Calculations on MgCdZn2Se2S2 (space group C2) (-2.25% biaxial strain in the (001) plane) with HISS yield a calculated band gap of 3.3 eV. With DFT-PBEsol, we obtain for Pt₂SrBaGe₆ (space group Amm2, No. 38) (uniaxial strain ε = -1.5% along [001]) a volume of 21 Å³ per atom. Calculations on Ca₃SSe₂ (space group Immm, No. 71) with G0W0+BSE yield a binding energy of the lowest direct exciton of 0.373 eV and a refractive index at 589 nm with excitons of 2.285. With LAK, we obtain for Mo (space group Im3̄m, No. 229) (uniaxial strain ε = -1.5% along [001]) a density of states within about 0.2 eV of the Fermi level of 0.543 states/eV per atom, a mean Fermi velocity of 8.203 10⁵ m/s, a Drude plasma energy (mean over directions) of 8.164 eV, a Drude plasma energy (in the basal plane) of 8.129 eV, a Drude plasma energy (along c) of 8.233 eV and a resistivity times mean free path, ρλ (mean over directions) of 6.825 10⁻¹⁶ Ω m². As measured, Mo (Im-3m) has a product of resistivity and mean free path of 6.2 10⁻¹⁶ Ω m² (film, 295 K, by Fuchs' model, Fuchs-Sondheimer fit of resistivity against thickness). As measured, unstrained Mo (Im-3m) has a plasma energy of 7.5 eV, a plasma energy of 7.46 eV (Drude fit by eye to infrared optical constants) and a plasma energy of 7.46 eV (by Drude fit to optical constants). Calculations on NaCs₂SbSe₄ (space group I4̄2m, No. 121) with DFT-HSE06 yield a calculated smallest direct gap of 2.715 eV. Calculations on CoCu2In (space group P4/mmm) with HSEsol yield a calculated band gap of 0.0 eV. Calculations on InTi₃ (space group Pm3̄n, No. 223) with PBEsol+DMFT yield a largest lasting moment of a d shell in the paramagnet of 0.272 μB, a largest instantaneous moment of a d shell of 1.687 μB and a mass enhancement of the quasiparticles of 1.306. Calculations on Al₉TiTa₂ (space group Fmmm, No. 69) with r2SCAN-L yield a volume of 16 Å³ per atom.